DFT (r2SCAN) predicts that a thin film exposing the (100) face of Sr-Sc-In compound SrScIn (thickness ≈ 7 Å, indices referred to the ordered cell) has a work function of 3.34 eV. DFT (LDA) predicts that a (10-11) slab of V-Cr compound V4Cr (No. 166) (film 6.9 angstroms in thickness) has a density of states N(E) averaged over approximately EF ± 0.2 eV of 1.323 states/eV per atom. DFT (PBEsol) predicts that AlB2-type ScB2 has a density of states N(E) averaged over approximately EF ± 0.2 eV of 0.307 states/eV per atom and an average vF of 6.066 10⁵ m/s. DFT (PBEsol) gives the Ru-Rh-Zn-Sn compound RuRhZnSn (No. 216) a density of states N(E) averaged over approximately EF ± 0.2 eV of 0.301 states/eV per atom, an average vF of 7.498 10⁵ m/s, a G_Hill of 91.94 GPa, an E_Hill of 239.6 GPa, a C11 of 301.9 GPa and a C12 of 153.4 GPa. hybrid DFT (HSE06) predicts that a (110) film of RhZn (about 10 Å thick) has a computed band-gap energy of 0.00 eV. HSE06+D3(BJ) gives a 2D sheet of zirconium titanium tin sulfide ZrTiSnS6 (No. 146) (1-layer slab) (remark: doubtful: it includes the strain energy of another functional's geometry) a formation enthalpy of -1.13 eV per atom. hybrid DFT (HSE06) predicts that a (10-11) slab of Ti-Ni compound Ti6Ni7 (No. 166) (film 12.1 angstroms in thickness) (remark: doubtful: it includes the strain energy of another functional's geometry) has an E_surf of 2.53 J m⁻². DFT (r2SCAN) predicts that a substitutional tantalum impurity at the niobium site (Ta_{Nb}) in niobium silicide NbSi (No. 198) (1/16 substitution) has a substitution energy E_sub of 0.03 eV. vdW-DF3-opt1 gives a (10-10) slab of cesium gold oxide Cs3AuO (No. 194) (film 20.1 angstroms in thickness) an EA of 1.79 eV. DFT (LDA) predicts that a (110) slab of Mo-Cr compound Mo4Cr (No. 87) (film 14.6 angstroms in thickness) has a work function of 4.29 eV. DFT (r2SCAN) gives the indium aluminum arsenide In5Al2As7 (No. 1) a computed largest spacing between adjacent energy levels near the Fermi level of 0.692 eV and a computed energy gap between occupied and unoccupied states of 0.692 eV. DFT (LDA) predicts that CaNi3Si2 (P6/mmm) has a density of states N(E) averaged over approximately EF ± 0.4 eV of 0.562 states/eV per atom. MACE-MPA-0 (machine-learned potential) gives Ti3Si5C8 (No. 156) a G_Hill of 84.46 GPa, an E_Hill of 218.8 GPa, a C11 of 325.6 GPa, a C12 of 144.2 GPa, a C13 of 103.8 GPa and a C33 of 263.4 GPa. rMS-RPBEl gives a neutral missing vanadium atom (Va_{V}) (8-fold site) in tantalum vanadium germanide Ta3V7Ge6 (No. 189) (periodic cell with 32 atoms) a density of states N(E) averaged over approximately EF ± 0.4 eV of 0.690 states/eV per atom. In the lab, NbLaO4 (C2/c) shows a = 5.558, b = 11.529, c = 5.201 Å (monoclinic fergusonite, 300 K, I2/a setting, powder XRD, on the paper's own axes). DFT (PBEsol) gives fergusonite NbLaO4 a cell parameter a of 7.246 Å, a b of 11.42 Å and a cell length c of 5.156 Å. HISS gives a (110) slab of Zr-Fe-Ir compound Zr3Fe2Ir (No. 123) (film 9.0 angstroms in thickness) a net magnetic moment μ of 0.58 μ_B/atom. rev-vdW-DF2 predicts that Na4Br3Cl (No. 221) has a cell volume per atom of 25.2 A^3/atom. DFT (r2SCAN) predicts that the (10-10) surface of MgPd3Au3 (P63/m) (12.8 Å film) has an average nearest-neighbor distance ⟨dNN⟩ of 2.738 Å, a film thickness t from the outermost nuclear positions of 11.95 Å and a minimum atomic pair distance r_min of 2.655 Å. hybrid DFT (HSE06) predicts that the Mn-Co-Pd-Au compound MnCoPdAu6 (No. 8) has a computed band-gap energy of 0.00 eV. hybrid DFT (HSE06) gives a (001) slab of zirconium titanium nitride ZrTiN (No. 12) (film 9.9 angstroms in thickness) a density of states N(E) averaged over approximately EF ± 0.2 eV of 0.556 states/eV per atom. SevenNet-0 (machine-learned potential) gives the iron rhodium sulfide FeRhS4 (No. 14) a formation enthalpy of -0.43 eV per atom. DFT (PBEsol) gives the cesium potassium cadmium phosphide Cs2K2CdP2 (No. 166) a C33 of 36.31 GPa, a C44 of 4.74 GPa, a Poisson's ratio νH in the Hill approximation of 0.312, a polycrystalline longitudinal sound velocity of 2.830 km/s, an isotropic aggregate VS of 1.478 km/s and a θD^el of 144.6 K. Experiment gives undoped GaCuO2 (Pna21) a band gap of 1.47 eV (powder, diffuse reflectance absorption edge). hybrid DFT (HSE06) predicts that a substitutional aluminum impurity at the gallium site (Al_{Ga}) in wurtzite-derived β-GaCuO2 (1/8 substitution) has a computed largest spacing between adjacent energy levels near the Fermi level of 1.221 eV and a computed energy gap between occupied and unoccupied states of 1.221 eV. HSE03 gives the GaAg2BO4(100) surface (No. 82) (film 4.8 angstroms in thickness) an EA of 3.33 eV.